SiC (space group P6$_{3}$/mmc, no. 194), +2% uniaxial strain along [11-20]; DFT-LDA (remark: without LO-TO splitting); top optical phonon 770 cm⁻¹ [observed: unstrained SiC (3C (zinc blende), F-43m): highest zone-centre phonon = 797.5 cm⁻¹ (292 K, FTIR reflectance)]
MgAg$_{2}$In (space group Fm$\bar{3}$m, no. 225), on the lattice of MgAg2Cd; vdW-DF-C09 (remark: without LO-TO splitting); top optical phonon 232 cm⁻¹
Ge3Si3N8 (space group R-3m), +3.6% uniaxial strain along [1-100]; DFT (PBEsol); mean transverse strain -0.587 %
Ga$_{4}$Al$_{2}$P$_{3}$Sb$_{3}$ (space group P$\bar{4}$m2, no. 115), -1.2% uniaxial strain along [110]; HSE06@PBE; computed band gap 0.84 eV
Ga$_{4}$AlN$_{2}$Sb$_{3}$ (space group R3m, no. 160); DFT (PBEsol); volume 21.2 Å³ per atom
In5GaSe6, sheet, +1.5% biaxial strain in its plane; PBE+D3(BJ); hole mass (harmonic mean over directions) 4.410 m_e; energy relative to the unstrained cell 3.412 meV/atom; mean in-plane stress, positive in tension 0.982 N/m
ordered Cd$_{0.25}$Zn$_{0.75}$O (space group Cm, no. 8), on the lattice of MgZn3O4; DFT (PBE); computed smallest direct gap 0.451 eV [observed: Cd0.25Zn0.75O (alloy, P63mc): band gap = 2.46 eV (film, near-band-edge luminescence)]
layered LiNiO2 (space group R-3m), +1.5% biaxial strain in the (0001) plane; DFT (PBE); volume 8.8 Å³ per atom
ordered NaCl$_{0.75}$Br$_{0.25}$ (space group I4/mmm, no. 139), -0.75% biaxial strain in the (100) plane; DFT (PBE); lattice constant c 11.45 Å; density 2.424 g/cm³; mean distance to the nearest neighbour 2.830 Å; shortest distance from Cl to its first shell of neighbours 2.775 Å; longest distance from Cl to its first shell of neighbours 2.903 Å; strain normal to the (100) plane 0.381 %
MnNiC$_{2}$O$_{6}$ (space group R$\bar{3}$, no. 148); DFT (PBE); density 3.939 g/cm³; mean distance to the nearest neighbour 1.469 Å; lattice constant a 4.717 Å; lattice constant c 15.34 Å; mean distance from the Mn site to its 6 nearest neighbours 2.192 Å
InS, isolated sheet; PBEsol+D3(BJ); mean electron mass 0.24 electron masses
SnTe (space group P6$_{3}$/mmc, no. 194); GW (G0W0 from PBE); computed band gap 0.59 eV [observed: SnTe (Fm-3m): band gap = 0.2 eV]
ScAuGe (space group F$\bar{4}$3m, no. 216); HSE06 hybrid DFT; computed smallest direct gap 1.070 eV
V3CrSi3 (space group C2/m); DFT (PBE); lattice constant a 14.51 Å; lattice constant b 3.044 Å; lattice constant c 8.504 Å; β of the conventional cell 96.20 °
MgGeSi$_{2}$As$_{4}$ (space group I$\bar{4}$, no. 82); PET-OMat-S (machine-learned potential); lowest optical phonon at the zone centre (negative if imaginary) 61.13 cm⁻¹
Cd$_{2}$GaTaBi$_{4}$ (space group Pmm2, no. 25); rev-vdW-DF2 (remark: doubtful: the pseudopotential, basis or grid may have caused an error; without LO-TO splitting); top optical phonon 158 cm⁻¹
Nb$_{3}$Sb (space group Pm$\bar{3}$n, no. 223); revPBE (remark: doubtful); density of states within about 0.2 eV of the Fermi level 0.484 states/eV per atom
1T-SnSe$_{2}$; rev-vdW-DF2; elastic constant C33 27.52 GPa; elastic constant C44 9.54 GPa; Poisson's ratio (Hill average) 0.269
CdSO4 (cadmium sulphate) (space group Cmcm); HSE06@PBE; computed band gap 4.95 eV
ZrSnS$_{4}$ (space group P$\bar{3}$m1, no. 164); r2SCAN meta-GGA (remark: doubtful: it includes the strain energy of another functional's geometry); energy of formation -1.16 eV per atom
Ba2SrV2O6 (space group I4/mmm); PBE+U; lattice constant a 4.013 Å; lattice constant c 21.08 Å
ordered Na$_{0.5}$Li$_{0.5}$C (space group Imm2, no. 44); SCAN (remark: doubtful: it includes the strain energy of another functional's geometry); energy of formation 0.03 eV per atom
ordered FeCo$_{2}$In$_{0.5}$Al$_{0.5}$ (space group R$\bar{3}$m, no. 166); MACE-MPA-0 (machine-learned potential) (remark: without LO-TO splitting); top optical phonon 345 cm⁻¹
ordered WS$_{1.5}$Se$_{0.5}$ (space group P3m1, no. 156), +3% uniaxial strain along [11-20]; DFT-LDA; computed smallest direct gap 1.316 eV
Ba$_{2}$ZrPbO$_{6}$ (space group P4/mmm, no. 123), +1% biaxial strain in the (110) plane; vdW-DF-C09; computed band gap 0.94 eV
Cd$_{3}$Hg$_{3}$S$_{5}$Se (space group Cm, no. 8); Stillinger-Weber (force field) (remark: without LO-TO splitting); top optical phonon 368 cm⁻¹
face-centered cubic Ru; SCAN; bulk modulus 338 GPa [observed: Ru (P63/mmc): bulk modulus = 320.8 GPa (300 K)]
Sn$_{6}$PbSi$_{3}$ (space group Cm, no. 8), on the lattice of Sn6GeSi3; revPBE; computed band gap 0.00 eV
SnPt$_{3}$Se$_{8}$, isolated sheet; DFT (PBEsol); mean distance to the nearest neighbour 2.520 Å; height between the outermost atoms 2.788 Å; lattice constant a 7.451 Å; mean distance from the Pt site to its 6 nearest neighbours 2.505 Å
ordered Ca$_{0.5}$Sr$_{0.5}$ZrO$_{3}$ (space group Cmmm, no. 65); SevenNet-0+D3(BJ) (machine-learned potential); energy of formation -3.31 eV per atom
ordered Ge$_{0.5}$Si$_{0.5}$O$_{2}$ (space group C222$_{1}$, no. 20); PW91; computed smallest direct gap 4.322 eV
ordered Sn$_{0.25}$Ge$_{0.125}$Si$_{0.625}$ (space group Cm, no. 8), +1% uniaxial strain along [100]; DFT (PBEsol); volume 23.7 Å³ per atom